Calculated properties

We ran DFT (r2SCAN) on Fe3CoRh2Si2 (space group P-4m2) and found that its mean atomic volume is 12.1 A^3/atom. When Li3LuBi2 (space group I-42d) is calculated with DFT (r2SCAN), the mean atomic volume is 27.1 A^3/atom. As measured, Sc2Co (I4/mcm) has a volume of 19.04 Å³/atom (diffraction). We ran DFT-PBEsol on Sc₂Co (space group P6₂22, #180) and found that its mean atomic volume is 17.8 A^3/atom. We ran DFT (r2SCAN) on Pr₂CoAlO₆ (space group P2₁/c, #14) and found that its mean atomic volume is 10.8 A^3/atom. We ran DFT (r2SCAN) on ThCu₂Ge₂ (space group I4/mmm, #139) and found that its mean atomic volume is 17.5 A^3/atom. In experiments on AgBr (Fm-3m), the volume is 24.04 Å³/atom (diffraction). When B1 AgBr is calculated with r2SCAN+rVV10, the mean atomic volume is 23.6 A^3/atom. As measured, InCl (P213) has a volume of 29.56 Å³/atom (diffraction). When InCl (space group Cmcm, #63) is calculated with r2SCAN+rVV10, the mean atomic volume is 28.2 A^3/atom. As measured, Rb2CrF6 (Fm-3m) has a volume of 17.20 Å³/atom (diffraction). We ran DFT-PBE on Rb2CrF6 (space group I4/mmm) and found that its mean atomic volume is 18.6 A^3/atom. In the lab, ScF3 (Pm-3m) shows a volume of 16.15 Å³/atom (300 K, diffraction). When ScF₃ (space group P6₃/mmc, #194) is calculated with r2SCAN+rVV10, the mean atomic volume is 15.2 A^3/atom. When NbSeI₃ (space group C2/c, #15) is calculated with r2SCAN+D4, the mean atomic volume is 34.7 A^3/atom. We ran DFT (r2SCAN) on BaLaIn₄ (space group P6₃/mmc, #194) (treated as non-magnetic) and found that its mean atomic volume is 32.7 A^3/atom. When Lu₃Pt₂CuIn₃ (space group P6̄2m, #189) is calculated with DFT (r2SCAN), the mean atomic volume is 20.3 A^3/atom.